Crystal & Symmetry & Case & experimental value & Theory & Theoretical band gap [eV] \\
\hline
PbSi2Ge3 & P3m1 & - & - & r2SCAN & 0.00 \\
CdZn₃O₄ & R3̄m, no. 166 & - & CdZn3O4 (alloy, P63mc): band gap = 2.46 eV (film, near-band-edge luminescence) & PBEsol & 0.29 \\
zinc-blende MgSe & - & +2.4% biaxial strain in the (111) plane & unstrained MgSe (zincblende, F-43m): band gap = 4.0 eV & MVS & 3.70 \\
MgZn₂Ge₃ & Cmmm, no. 65 & - & - & PBEsol & 0.00 \\